[r2SCAN+U] lithium metatitanate [Cmc2₁]: volume = 11.0 Å^3/atom; vs experiment: Li2TiO3 (C2/c): volume 8.86 Å³/atom (diffraction)
[r2SCAN+rVV10] Rb₂AsTe₃ [P1̄]: volume = 39.8 Å^3/atom
[DFT (PBE)] ScNi2Al5 [Immm]: volume = 15.8 Å^3/atom
[r2SCAN meta-GGA] Cr₃GeC [Pm3̄m]: volume = 12.6 Å^3/atom